{"formula": "ordered K0.625Na0.25Li0.125Si", "sg": "P21, monoclinic", "xc": "r²SCAN", "shear modulus [GPa]": 8, "Young's modulus [GPa]": 21}
{"formula": "O20 Sn7 Ti3", "sg": "Cmmm, orthorhombic", "xc": "DD-r²SCANH with spin-orbit coupling", "excess of the least direct gap over the band gap by DD-r2SCANH [eV]": 0.00}
{"formula": "Ca2 O16 Zr7", "sg": "P1, triclinic", "xc": "r²SCAN", "bulk modulus [GPa]": 185}
{"formula": "Al2 O5 Pb1", "sg": "Cmcm, orthorhombic", "xc": "HSE06", "calculated band gap [eV]": 3.14}
{"formula": "Cu1 Mg4 Rh1", "sg": "P4/nbm, tetragonal", "xc": "revTPSS", "density [g/cm³]": 4.07, "states at Fermi level [per eV per atom]": 0.31}
{"formula": "B1 N1 Se2 Sn2", "sg": "P21, monoclinic", "case": "temperature: 300", "xc": "r²SCAN+rVV10", "lattice thermal conductivity in r2SCAN with dispersion forces at 300 K in the best direction [W/(m K)]": 13.2, "mean lattice thermal conductivity with one isotope of each element at 300 K by the Boltzmann equation in r2SCAN [W/(m K)]": 10.52, "share of the heat-carrying phonons' scattering that is by four-phonon collisions at 300 K by the Boltzmann equation in r2SCAN [%]": 11.3, "free path beyond which half of the heat is carried at 300 K by the Boltzmann equation in r2SCAN [nm]": 26.6}
{"formula": "Ga2 Nb5 V1", "sg": "P-4m2, tetragonal", "xc": "r²SCAN", "volume [Å³/atom]": 16.8}
{"formula": "Ag3 Cu3 P2 S8", "sg": "P1, triclinic", "case": "(011) surface plane", "xc": "r²SCAN", "surface energy [J/m2]": 0.23}
{"formula": "rock-salt zirconium monosulfide", "case": "(100) surface plane", "xc": "r²SCAN", "work function [eV]": 3.22}
{"formula": "trifluorosulfonium tetrafluoroborate", "sg": "P23, cubic", "xc": "r²SCAN+rVV10", "density [g/cm³]": 2.22, "energy above competing phases [meV/atom]": 19, "cohesive energy [eV/atom]": 4.06}
{"formula": "B4 Ho1 Ru2 Sc1", "sg": "Pmn21, orthorhombic", "xc": "r²SCAN", "logarithmic mean energy of the phonons that couple in r2SCAN [meV]": 27.1, "London penetration depth without defects in r2SCAN [nm]": 150, "coherence length without defects in r2SCAN [nm]": 5, "spread of the superconducting gap over the Fermi surface in r2SCAN [%]": 41, "product of λ and the phonons' mean square energy in r2SCAN [meV²]": 1566, "thermodynamic critical field at 0 K [mT]": 318}
{"formula": "Cu1 Sb1 Sn2 Te4", "sg": "R3m, rhombohedral", "xc": "r²SCAN", "shear modulus [GPa]": 24, "Young's modulus [GPa]": 62}
{"formula": "Al1 Ga1 O6 Te1", "sg": "P-421m, tetragonal", "xc": "HSE06", "calculated least direct gap [eV]": 3.77, "calculated band gap with spin-orbit coupling [eV]": 3.77, "density [g/cm³]": 5.94, "energy above competing phases [meV/atom]": 4}
{"formula": "Li4Fe2Cr3V3O16", "sg": "Cm", "xc": "r²SCAN+U", "net magnetic moment [μB/atom]": 0.04}
{"formula": "LiNiPdSb", "sg": "P4/nmm", "case": "(112) surface, no spin", "xc": "GGA-PBEsol", "surface energy [J/m2]": 0.96}
{"formula": "divanadyl pyrophosphate", "sg": "Pbcn, orthorhombic", "xc": "r²SCAN+U", "volume [Å³/atom]": 11.4, "measured": "(VO)2P2O7 (Pca21): volume 11.83 Å³/atom (diffraction)"}
{"formula": "4H-tin(IV) selenide", "xc": "G0W0 with spin-orbit coupling", "calculated band gap [eV]": 1.23, "measured": "SnSe2 (P-3m1): band gap 1.05 eV (approximate value)"}
{"formula": "ordered Cd0.5Zn0.5Sb1.5As0.5", "sg": "P41, tetragonal", "case": "temperature: 600, bands: hse06, carriers: electrons, doping: 19", "xc": "AMSET without the carriers' screening of phonons (r²SCAN's bands fitted to HSE06's, with spin-orbit coupling)", "rate at which polar phonons scatter electrons in the pure crystal at 600 K [per ps]": 22.6, "Seebeck coefficient with 10¹⁹ electrons per cm³ at 600 K by AMSET [μV/K]": -407}
{"formula": "ReTc2Si", "sg": "P4/mmm", "case": "(102) surface", "xc": "r²SCAN", "work function [eV]": 4.81}
{"formula": "ordered Rb0.75K0.25BaTiNbO6", "sg": "R3m, rhombohedral", "xc": "r²SCAN, of the electrons alone, at long wavelengths", "birefringence": 0.122, "refractive index": 2.241}
{"formula": "As4 Pd1 S2 Se6 Tl2", "sg": "P-1, triclinic", "case": "(01-1) surface plane", "xc": "r²SCAN+rVV10", "surface energy [J/m2]": 0.32}
{"formula": "CaLa(O2)2F", "sg": "Cm", "xc": "HSE06", "calculated band gap [eV]": 5.51}
{"formula": "B2 Ge1 O6 Zn1", "sg": "R-3, rhombohedral", "xc": "DD-r²SCANH with spin-orbit coupling", "excess of the least direct gap over the band gap by DD-r2SCANH [eV]": 0.12}
{"formula": "RbNa2Sc(PO4)2", "sg": "P-3m1", "xc": "r²SCAN", "bulk modulus [GPa]": 70}
{"formula": "V2Mo2O11", "sg": "P1", "xc": "r²SCAN+rVV10", "calculated band gap [eV]": 1.54}
{"formula": "tungstic oxide", "sg": "I-43m, cubic", "xc": "r²SCAN", "formation energy [eV/atom]": -2.31, "measured": "WO3 (P21/c): formation enthalpy -200.84 kcal/mol (298 K)"}
{"formula": "Gd3 O24 Y13", "sg": "P1, triclinic", "case": "(11-3) surface plane", "xc": "r²SCAN", "surface energy [J/m2]": 1.07}
{"formula": "CAS2", "sg": "P-3c1, trigonal", "xc": "r²SCAN", "density [g/cm³]": 2.77, "energy above competing phases [meV/atom]": 1, "cohesive energy [eV/atom]": 6.43, "measured": "CaAl2Si2O8 (anorthite, P-1): density 2.765 g/cm³ (at STP)"}
{"formula": "Ba16 Ge1 O17", "sg": "P21/m, monoclinic", "xc": "r²SCAN+rVV10", "shear modulus [GPa]": 32, "Young's modulus [GPa]": 82}
{"formula": "La2 Nb2 O12 Sr1 W1", "sg": "C2/c, monoclinic", "xc": "r²SCAN", "volume [Å³/atom]": 14.3}
{"formula": "Na4 Ni1 O3", "sg": "Cc, monoclinic", "case": "temperature: 300", "xc": "r²SCAN+U", "share of the heat-carrying phonons' scattering that is by four-phonon collisions at 300 K by the Boltzmann equation in r2SCAN+U [%]": 29.0, "free path beyond which half of the heat is carried at 300 K by the Boltzmann equation in r2SCAN+U [nm]": 3.8}
{"formula": "Al6 Ni5 O14", "sg": "C2/m, monoclinic", "xc": "r²SCAN", "volume [Å³/atom]": 9.3}